ScVO2(SeO3)2 (P21/c): theory against experiment

Density. Calculations give 3.6 g/cm³ with r2SCAN, 4.02 g/cm³ with r2SCAN+rVV10 and 3.54 g/cm³ with HSE06. Experiment gives 3.647 g/cm³ (β, calculated from X-ray cell) and 3.938 g/cm³ (α, calculated from X-ray cell).

Volume. Calculations give 13.58 Å³/atom with r2SCAN, 13.14 Å³/atom with r2SCAN+rVV10 and 14.91 Å³/atom with HSE06. In the lab it is 14.49 Å³/atom (298 K, diffraction) and 13.42 Å³/atom (298 K, diffraction).